Compound, Space group, System, experiment, Method, Remark, Result
Zr2TiSiO8, I-4m2, +2% biaxial strain in the (001) plane, -, rigid-ion Morse (force field), -, cell volume per atom 12.0 Å^3/atom
RbTaF3, Pm-3m, -, -, MACE-MPA-0 (machine-learned potential), -, bulk modulus K 75 GPa
SiGe, P21/m, +1% biaxial strain in the (001) plane, "Si0.5Ge0.5 (diamond-type random alloy, Fd-3m): highest zone-centre phonon = 490 cm⁻¹ (film, 300 K, Raman scattering)", GGA-PBEsol, without LO-TO splitting, highest optical phonon frequency at Γ 478 cm-1
MgZnO2, P3m1, -, -, GGA-PBE, -, static dielectric constant ε0 7.9
ordered CdS0.5Te0.5, P-4m2, -, -, PET-OMat-S (machine-learned potential), -, lowest ω_opt(Γ) (< 0 if imaginary) 42.85 cm-1
L10 NiCu, P4/mmm, "-2.4% biaxial strain in the (001) plane, other dimensions held", -, r²SCAN, without LO-TO splitting, highest optical phonon frequency at Γ 315 cm-1
In2GaAs3, P3m1, -, -, r²SCAN, -, crystal density 5.457 g/cc; average nearest-neighbor distance ⟨dNN⟩ 2.554 Å; cell parameter a 4.216 Å; c-axis lattice parameter 20.72 Å; ⟨d⟩ from the As site to its 4 NNs 2.586 Å
Sb2TeSe, R-3m, -, -, SevenNet-0 (machine-learned potential), doubtful: it relaxed to a cell whose proportions differ from the given one's by over 8%, G_VRH 8.87 GPa; E_VRH 25.11 GPa; C11 62.94 GPa; C12 37.32 GPa; C13 49.03 GPa; C33 51.96 GPa
KCaCO3F, P-6m2, -3.6% biaxial strain in the (0001) plane, "unstrained KCaCO3F (P-6m2): volume = 14.34 Å³/atom (295 K, diffraction)", WC, -, cell volume per atom 13.4 Å^3/atom
LuLaRu6Si4, P6/mmm, at 1.5 GPa, -, r²SCAN, -, density of states within about 0.4 eV of the Fermi energy 0.758 states/eV per atom
α-trisilicon tetranitride, -, +0.5% biaxial strain in the (0001) plane, "Si3N4 (amorphous): electron mass = 0.5 m_e (film, approximate value)", PBE+D3(BJ), -, electron effective mass 0.72 m0
CoPd, Pm-3m, on the lattice of CoFe, -, r²SCAN+rVV10, doubtful, average vF 4.347 10⁵ m/s
IrCo3Si4, R3, -, -, SevenNet-0 (machine-learned potential), -, bulk modulus K 205 GPa
MgBe2N2, P-3m1, -, -, r²SCAN+D4, without LO-TO splitting, highest optical phonon frequency at Γ 818 cm-1
WAg, Cmme, -, -, GGA-PBE, -, density of states within about 0.2 eV of the Fermi energy 0.485 states/eV per atom; average vF 5.674 10⁵ m/s
KLaHf2O6, Pmm2, -, -, GGA-PBEsol, doubtful: it includes the strain energy of another functional's geometry, formation energy per atom -3.40 eV atom⁻¹
ordered CdTe0.5Se0.5, P-4m2, -4.5% biaxial strain in the (001) plane, -, bond-order (force field), -, lowest ω_opt(Γ) (< 0 if imaginary) 75.52 cm-1
Sb2Se2Te, R-3m, +2% biaxial strain in the (0001) plane, -, PBE+D3(BJ), without LO-TO splitting, highest optical phonon frequency at Γ 184 cm-1
GaSc5N6, P-6m2, -, -, GGA-PBE, doubtful: it includes the strain energy of another functional's geometry, formation energy per atom -1.51 eV atom⁻¹
ordered Zr0.25Ti0.75O2, Pmmm, -, -, GFN1-xTB (tight binding), -, directional harmonic mean hole mass ⟨1/mh*⟩⁻¹ 0.906 m0
PdN6H12O4, C2/m, -, -, rev-vdW-DF2, "doubtful: the cells may be in different spin or electronic states, so their differences needn't come from the stated change", cell volume per atom 8.7 Å^3/atom
PbSrTi2O6, P4mm, +1.5% uniaxial strain along [110], -, PET-OMAD-S+D3(BJ) (machine-learned potential), -, cell volume per atom 11.8 Å^3/atom
Ru2CoAgAl4, R-3m, -, -, SevenNet-0 (machine-learned potential), -, lowest ω_opt(Γ) (< 0 if imaginary) 92.45 cm-1
Zn4GeS6, Cc, -, -, HSE06@PBE, -, computed band gap 2.34 eV
BaSnZr2O6, Pmm2, -, -, GGA-PBE, -, cell volume per atom 15.1 Å^3/atom
ScTaC2, P63/mmc, -, -, PET-OMat-S (machine-learned potential), -, formation energy per atom -0.57 eV atom⁻¹
Ga6N5P, P3m1, -, -, GGA-PBEsol, -, density of states within about 0.4 eV of the Fermi energy 0.048 states/eV per atom; G_VRH 79.88 GPa; E_VRH 204.8 GPa; C11 265.9 GPa; C12 109.7 GPa; C13 87.21 GPa
ordered Mg0.75Zn0.25S, Pm-3m, -0.75% biaxial strain in the (001) plane, -, GGA-PBEsol, doubtful, lowest ω_opt(Γ) (< 0 if imaginary) 24.92 cm-1
Zr3Ti4N7, C2/m, +1.6% uniaxial strain along [001], -, GGA-PBE, -, density of states within about 0.4 eV of the Fermi energy 0.403 states/eV per atom
W2S3Se, -, "sheet, -1.5% uniaxial strain along a shortest lattice vector", -, r²SCAN, doubtful, electron affinity 3.42 eV
Pb2TiSnO6, I4mm, "+1.5% biaxial strain in the (001) plane, other dimensions held", -, GGA-PBE, -, computed band gap 2.12 eV
InB5N3P3, P3m1, -, -, LDA, -, cell volume per atom 11.3 Å^3/atom